How well do first-principles methods describe C2H4N2O4 (P-1)?

Volume. Calculations give 9.3 Å³/atom with r2SCAN+rVV10. Measurements give 9.93 Å³/atom (100 K, diffraction).